Calculations on rhombohedral ZnIn2Te4 (zinc indium telluride) (space group R3m, no. 160) with SevenNet-l3i5+D3(BJ) (machine-learned potential) yield a formation energy of -0.25 eV/atom.
With DFT (r2SCAN), we obtain for tetragonal LaNiRuSn2 (space group I-4m2, no. 119) a formation energy of -0.41 eV/atom.
With DFT (PBEsol), we obtain for rhombohedral CdScSe2 (space group R-3m, no. 166) a formation energy of -1.05 eV/atom.
Calculations on hexagonal SrI2 (strontium iodide) (space group P-62m, no. 189) with MACE-MPA-0 (machine-learned potential) yield a formation energy of -1.81 eV/atom. Experiment gives SrI2 (Pbca) a formation enthalpy of -562 kJ/mol, or -1.94 eV/atom (quoted from a thermochemical compilation).
With PET-OMat-S (machine-learned potential), we obtain for orthorhombic HfTi2N2 (space group Immm, no. 71) a formation energy of -1.57 eV/atom.
With rVV10, we obtain for rhombohedral ZrSn2S3Se3 (space group R3, no. 146) a formation energy of -0.71 eV/atom.
With DFT (PBEsol), we obtain for Si3SnO6 (space group R-3m) a formation energy of -1.54 eV/atom.
With AM05, we obtain for tetragonal Sb4BNAs4 (space group I-4, no. 82) a formation energy of 0.26 eV/atom.
Calculations on monoclinic SrZnWO5 (space group C2/c, no. 15) with hybrid DFT (HSE06) yield a formation energy of -2.32 eV/atom.
With optB86b-vdW, we obtain for tetragonal Ni6SiSb (space group P4/mmm, no. 123) a formation energy of -0.29 eV/atom.
Calculations on orthorhombic NaTl3Br4 (space group Cmmm, no. 65) with AM05 (remark: doubtful: it includes the strain energy of another functional's geometry) yield a formation energy of -1.02 eV/atom.
Calculations on tetragonal YZr2Au (space group P4mm, no. 99) with DFT (PBEsol) yield a formation energy of -0.33 eV/atom.